Simulation summary

compound & symmetry & system & functional & average volume per atom [Å³ per atom] & observed \\
\hline
USi$_3$ & Pm-3m & +1.5% biaxial strain in the (001) plane & r²SCAN & 16.4 & unstrained USi3 (Pm-3m): volume 16.44 Å³/atom (diffraction) \\
Fe$_2$Sb$_3$ & R-3c & +1.5% biaxial strain in the (0001) plane & GGA-PBEsol & 19.0 & - \\
WAs & Cmcm & -3% biaxial strain in the (001) plane & GGA-PBEsol & 15.3 & - \\
C$_8$H$_8$Br$_4$ & P2$_1$/c & at 1.5 GPa & HSE06+D3(BJ) & 11.9 & C8H8Br4 (P21/c) at ambient pressure: volume 13.40 Å³/atom (173 K, diffraction) \\
Al$_8$Y$_3$Ca & R3m & - & MACE-MPA-0 (machine-learned potential) & 20.5 & - \\
ordered NiGe$_{0.5}$Si$_{0.5}$ & Pmc2$_1$ & -0.8% uniaxial strain along [100] & GGA-PBEsol & 12.5 & - \\
Hf3TiBi2As2 & P-3m1 & P-3m1 order with 50% unlike pairs & GGA-PBEsol & 21.2 & - \\
La3RhAl3Sn2 & P-62m & - & GGA-PBEsol & 23.9 & - \\